DFT results

At the r2SCAN level, Sr5ZnIn4 (P4/mmm) shows a resistivity times mean free path along worst axis of 20.6 ×10⁻¹⁶ Ω m². According to r2SCAN, FeNi2Rh (I4/mmm) has an absorption of a small sphere in water (400 to 700 nm) of 9.9 μm²/μm³ and an absorption of a small sphere in water (700 to 1350 nm) of 3.3 μm²/μm³. According to r2SCAN, La2CoCu (Amm2) has a computed band gap of 0.00 eV. According to r2SCAN, Y3GeN2 (P63/mmc) has a bulk modulus of 125 GPa. According to r2SCAN, MgAuGa5 (P4/mmm) has a states at the Fermi level of 0.36 per eV per atom. According to r²SCAN+rVV10, C10H12Br2O4 (P21/c) has an electron mass (along c) of 1.8 m_e and an electron mass (along b) of 6.7 m_e. According to r²SCAN+rVV10, C4H4N6 (Fdd2) has a mean Bader charge (C) of 0.42 e, a mean Bader charge (H) of 0.18 e and a mean Bader charge (N) of -0.40 e. At the r2SCAN level, Na4Pa3NpN8 (R-3m) shows a site moments (Np) of 1.93 μB. According to r2SCAN, the 193Ir nuclear gamma resonance (NGR) spectrum of Mg2Ir2Ge (Immm) has an isomer shift against Ir metal (Ir) of 0.78 mm/s. According to r²SCAN+rVV10, BiCdO2I (P21/m) has an electron density of states mass of 0.64 m_e, an effective density of conduction states at 300 K of 1.3e+19 per cm³, a distance to the next conduction band of 1.24 eV, a hole mass of 1.6 m_e, a hole density of states mass of 1.8 m_e and an effective density of valence states at 300 K of 5.9e+19 per cm³. At the r²SCAN+rVV10 level, Rb3YBi2S6 (C2/m) shows a distance to the next valence band of 0.21 eV. At the r2SCAN level, Ti2BiSb (Pbcm) shows a states at the Fermi level of 0.66 per eV per atom. Experiment gives VOF3 (P21/c) a volume of 13.02 Å³/atom (183 K, diffraction). At the r2SCAN level, VOF3 (P41) shows a volume of 12.3 Å³/atom. At the r2SCAN level, Ba3ZnGa4 (Pmmn) shows a resistivity times mean free path along worst axis of 108 ×10⁻¹⁶ Ω m². According to r²SCAN+U, MnVF5 (Immm) has a distance to the next valence band of its spin of 0.04 eV. At the r²SCAN+rVV10 level, PaBr11 (P-1) shows a shear modulus of 4.6 GPa, a Young's modulus of 12.2 GPa, a Poisson ratio of 0.32, a density of 4.33 g/cm³, a hydrostatic bulk modulus of 11.1 GPa and a universal anisotropy index of 2.5. According to r2SCAN, Ba2Ag3AuIn4 (P-4m2) has a unscreened plasma energy of free electrons of 4.35 eV, a least unscreened plasma energy over polarisations of 2.62 eV, a lowest plasmon of 9.25 eV, a plasmonic quality −ε1/ε2 at 633 nm of 1.0, a sunlight absorbed by an opaque piece of 32 % and a daylight through a 10 nm film of 39 %. At the HSE06 level, C18H18CuN8O16 (P-1) shows a sizes of the largest moments within atomic spheres (Cu) of 0.76 μB. At the r2SCAN level, Rb2HPO3 (Pnma) shows a field gradient Vzz (H) of 1.58 ×10²¹ V/m², a field gradient's asymmetry (H) of 0.02, a quadrupole coupling size (H) of 0.109 MHz, a highest NQR line (H) of 0.083 MHz, a field gradient Vzz (P) of 2.86 ×10²¹ V/m² and a field gradient's asymmetry (P) of 0.10. According to r2SCAN, Ti3AlN (Pm-3m) has an electrons per atom (filled shells, Ti 3d) of 2.8, a band centre from the Fermi level (filled shells, Ti 3d) of -2.22 eV, an electrons per atom (filled shells, Al 3p) of 2.6, a band centre from the Fermi level (filled shells, Al 3p) of -2.72 eV, an electrons per atom (filled shells, N 2p) of 4.1 and a band centre from the Fermi level (filled shells, N 2p) of -5.62 eV. At the r2SCAN level, BaSrAgZn (F-43m) shows a nearest neighbours (Ba–Zn) of 3.46 Å and a nearest neighbours (Sr–Ag) of 3.46 Å. According to r²SCAN+rVV10, NpS4Cl4 (C2/m) has a net magnetic moment of 0.33 μB/atom. At the r2SCAN level, Pt5Zn (C2/m) shows a shear modulus of 73.0 GPa, a Young's modulus of 199 GPa, a Poisson ratio of 0.36, a density of 19.2 g/cm³, a hydrostatic bulk modulus of 245 GPa and a universal anisotropy index of 0.35. At the r2SCAN level, MgPd8Te2 (C2/m) shows a field gradient Vzz (Mg) of 0.42 ×10²¹ V/m², a field gradient's asymmetry (Mg) of 0.73, a quadrupole coupling size (Mg) of 2.03 MHz, a highest NQR line (Mg) of 0.561 MHz, a field gradient Vzz (Te) of -7.66 ×10²¹ V/m² and a field gradient's asymmetry (Te) of 0.86.